1. Na2LiWO3F3 (R3): PET-MAD-S 1.6 (machine-learned potential) (remark: doubtful: the cell and its end members may not have kept one structure) mixing enthalpy with respect to R3 Na3WO3F3 and R3 Li3WO3F3 7.600 meV per atom
2. Cd2SeS (P-4m2): PBEsol (remark: doubtful) ε(0) 11.7
3. AlGa3P2Sb2 (Pmm2), neutral Sb vacancy (next to 4 Ga), 32-atom cell: SCAN theoretical E_gap (HOMO-LUMO) 0.000 eV
4. Rh7In (Fm-3m), neutral Rh vacancy (next to 2 In and 10 Rh), 32-atom cell, In-rich: r2SCAN defect formation energy 1.53 eV
5. MgZnSSe (Cm), P substituting for Se (next to 4 Zn), 11.1% P: LAK theoretical largest eigenvalue gap in the neighborhood of the Fermi level 2.724 eV, theoretical E_gap (HOMO-LUMO) 0.000 eV
6. CaIn2SnTe4 (P2/m), neutral Ca interstitial, 32-atom cell, from the pure elements: r2SCAN+SOC (remark: doubtful: it includes the strain energy of another functional's geometry) defect formation energy -1.45 eV
7. Ga10PdLa2, (101)-oriented slab, about 13 Å thick (on the ordered crystal's own axes): PBEsol cell length a 4.378 Å, b 26.29 Å, average nearest-neighbor distance ⟨dNN⟩ 2.632 Å, thickness d from the bottommost to the topmost atom 12.35 Å
8. Pb2SeTe (P2/m): HSE06 cell volume per atom 31.9 Å3/atom
9. Sr2YTaO6 (P21/c), (010) surface, 11.7 Å film: LDA theoretical minimum direct energy gap 3.463 eV; vs observed: bulk Sr2YTaO6 (P21/c): band gap = 4.7 eV (powder, diffuse reflectance)
10. GeSiC (I-4m2), P-on-Si substitution, 1 in 10: r2SCAN density of states within about 0.4 eV of the Fermi energy 0.113 states/eV per atom
11. TaMoO4 (I41md), (110) surface, 9.7 Å film: PBEsol theoretical band gap 0.00 eV
12. Pb4S3Se (Cmmm): r2SCAN cell length a 8.521 Å, b 12.05 Å, c-axis lattice parameter 4.261 Å